Simulation summary

Crystal  Space group  Case  Functional  Atomic volume [Å^3/atom]  observed
AlCrO6Y2  No. 14  -  r²SCAN+U  11  -
GeMoO10V2  No. 85  -  r²SCAN+U  13  -
Al6Ca5O24V4  No. 98  -  r2SCAN  11  -
Al3Ca  No. 11  no spin  r2SCAN  22  -
AsSiTa  No. 129  -  r2SCAN  16  volume 16.03 Å³/atom (diffraction)
CrMo2NbO10  No. 26  -  r²SCAN+U  17  -
MoN2Zr  No. 62  -  r2SCAN  11  -
InAlS2  C2/c  -  r2SCAN  25  -
cupric chromate  No. 74  -  r²SCAN+U  12  -
neodymium aluminum oxide  No. 167  -  r²SCAN+U  11  volume 10.69 Å³/atom (diffraction)
BaCo2F6  Fm-3m  -  HSE06  15  -
Na2TaNbTe4  P-6m2  -  r²SCAN+rVV10  25  -
Al2O6W  No. 136  -  r2SCAN  10  -
ordered Hf2IrPdSnSb0.5As0.5  No. 160  -  MS2  20  -
O48PtTi16Zn15  No. 1  -  r²SCANh  10  -
Lu6N20Zr13  No. 166  -  r2SCAN  12  -
RbTa2SbO8  P2/c  -  r²SCAN+rVV10  14  -
CsH2Sb  No. 38  -  r²SCAN+rVV10  27  -
N4O8Rb3Ti8  No. 164  -  r2SCAN  12  -
N12ReSc4Y7  No. 156  -  r²SCANh  13  -
Ac2O7Pb2  No. 4  -  r²SCAN+rVV10  16  -
AsIr2Ru2Si3  No. 14  -  r2SCAN  14  -
AlMg26SbSe26  No. 216  -  HSEsol  26  -
C3Hf2Pb2Ta2  No. 166  -  r2SCAN  17  -
AlCrS3  No. 156  -  r²SCAN+rVV10  19  -
Ca3MgTe4  I4/mmm  -  r2SCAN  31  -
As5Ga2In4Sb  No. 25  -  r2SCAN  28  -
AsLa3Te3  No. 62  -  r²SCAN+rVV10  33  -
AgCr8Ir4Mg2Pd9  No. 6  -  r2SCAN  15  -
Al4HfLu2MgO12  No. 6  -  HSE06  10  -
ScSi2Sm2  No. 127  -  r2SCAN  23  -
GaIY  No. 164  -  r²SCAN+D4  29  -